DFT results

Compound & Symmetry & System & experiment & Functional & Calculated band gap E$_g$ [eV] \\
\hline
HfPd2Au6 & - & (100) film, about 12 Å thick (on the ordered crystal's own axes), with Cu for the outermost Au & - & DFT-PBEsol & 0.00 \\
hexagonal CaO$_3$Ru & P6$_3$22 & - & CaO3Ru (Pnma): band gap = 0 eV (a metal, no gap) & HSEsol & 0.00 \\
BaCaZn & - & (110) film, about 11 Å thick, with La for the outermost Ba & - & HISS & 0.00 \\
Au3AgZn4 & R-3m & (11-20) surface, 11.0 Å film & - & WC & 0.00 \\